TiTa<sub>2</sub>C<sub>2</sub> in #71 was studied in HSEsol, where its volume equals 12 Å³ per atom.

CsCuC<sub>2</sub> in #123 was studied in SCAN, where its computed smallest direct gap equals 1.803 eV.

LiO<sub>8</sub> in #8 (under 6 GPa pressure) was studied in GGA-PBEsol, where its density of states within about 0.2 eV of the Fermi level equals 0.244 states/eV per atom.

Within mTASK, Al<sub>3</sub>As<sub>2</sub>Sb in #119 is found to have a hole mass (harmonic mean over directions) of 0.288 m_e.

Si<sub>7</sub>C in #115 ((110) plane strained biaxially by -1.6%) was studied in GGA-PBEsol, where its lowest optical phonon at the zone centre (negative if imaginary) equals 92.84 cm⁻¹, its mean lattice thermal conductivity at 300 K equals 32.77 W/(m K), its lattice thermal conductivity across the c axis at 300 K equals 36.72 W/(m K), its lattice thermal conductivity along the c axis at 300 K equals 24.87 W/(m K) and its mean lattice thermal conductivity at 300 K with a single isotope of each element equals 33.59 W/(m K).

SnSiGe2 in P-4m2 (-1.5% biaxial strain in the (001) plane) was studied in r²SCAN, where its energy relative to the unstrained cell equals 4.614 meV/atom and its mean in-plane stress, positive in tension equals -1.927 GPa.

Within HSE12, B11 TiAu (under +3.38% shear between [110] and [001]) is found to have a density of states within about 0.2 eV of the Fermi level of 0.338 states/eV per atom, a mean Fermi velocity of 6.242 10⁵ m/s, an energy relative to the unstrained cell of 6.277 meV/atom and a shear stress of 3.631 GPa.

ordered BeHg<sub>0.5</sub>Zn<sub>0.5</sub>S<sub>2</sub> in #8 was studied in r²SCAN (remark: without LO-TO splitting), where its top optical phonon equals 579 cm⁻¹.

TaTiW<sub>3</sub> in #107 was studied in LDA, where its volume equals 16 Å³ per atom.

Within WC, TaNbRu<sub>3</sub>Co<sub>3</sub> in #99 is found to have a computed band gap of 0.0 eV.

P4O2S2TeSe in Cm was studied in HSE06+D3(BJ), where its energy of formation equals -0.4 eV per atom.

As measured, CaAg2Ge2 (I4/mmm) has a = 4.33, c = 10.93 Å (ThCr2Si2 type). CaAg<sub>2</sub>Ge<sub>2</sub> in #139 was studied in r²SCAN, where its density equals 6.539 g/cm³, its mean distance to the nearest neighbour equals 2.673 Å, its lattice constant a equals 4.316 Å, its lattice constant c equals 10.94 Å and its mean distance from the Ag site to its 4 nearest neighbours equals 2.650 Å.

RbGeO6I in P312 was studied in r²SCAN, where its lowest optical phonon at the zone centre (negative if imaginary) equals 71.39 cm⁻¹, its mean electronic relative permittivity equals 2.866, its long-wavelength refractive index (mean over directions) equals 1.693 and its birefringence (extraordinary less ordinary index) equals -0.226.

AsNS2F6 in C2/m (at 1 GPa) was studied in HSE06+D3(BJ) (remark: without LO-TO splitting), where its top optical phonon equals 1578 cm⁻¹.

Within r2SCAN+D3(BJ), KSr<sub>2</sub>O<sub>6</sub>I in #148 ((11-20) plane strained biaxially by +1.5%) (remark: doubtful: the cells may differ in a second way, such as a distortion that only some of them made, so their differences needn't come from the stated change) is found to have a mean electronic relative permittivity of 3.068.

Within rev-vdW-DF2, Sc<sub>2</sub>Te<sub>3</sub> in #15 (under 6 GPa pressure) is found to have a density of states within about 0.2 eV of the Fermi level of 0.109 states/eV per atom.

As measured, Si0.5Ge0.5 (diamond-type random alloy, Fd-3m) has a highest zone-centre phonon of 490 cm⁻¹ (film, 300 K, Raman scattering). ordered Si<sub>0.5</sub>Ge<sub>0.5</sub> in #186 was studied in GGA-PBEsol (remark: without LO-TO splitting), where its top optical phonon equals 406 cm⁻¹.

Zn5Ge in C2/m was studied in HSE03, where its volume equals 16 Å³ per atom.

Within HSE, SrMgZn<sub>2</sub>H<sub>4</sub>F<sub>4</sub> in #65 is found to have a mean distance from H to its 2 nearest neighbours of 1.805 Å.

Within r2SCAN+SOC, Ta4MoPd in P4/mmm is found to have a density of states within about 0.2 eV of the Fermi level of 0.856 states/eV per atom.

Co<sub>7</sub>Al in #225 was studied in r²SCAN (remark: without LO-TO splitting), where its top optical phonon equals 379 cm⁻¹.

In experiments on Mo2Ga2C (P63/mmc), the resistivity is 52.5 μΩ cm (polycrystal, 295 K). Within r²SCAN, Mo<sub>2</sub>Ga<sub>2</sub>C in #194 is found to have a resistivity at 300 K of 28 μΩ cm.

CsSiS3 in P-1 (+1.5% uniaxial strain along [100]) was studied in PET-OMat-S (machine-learned potential), where its energy relative to the unstrained cell equals 1.418 meV/atom and its uniaxial stress, positive in tension equals 1.019 GPa.

Within GGA-PBEsol, TaNiGa in #107 is found to have an elastic Debye temperature of 349.9 K.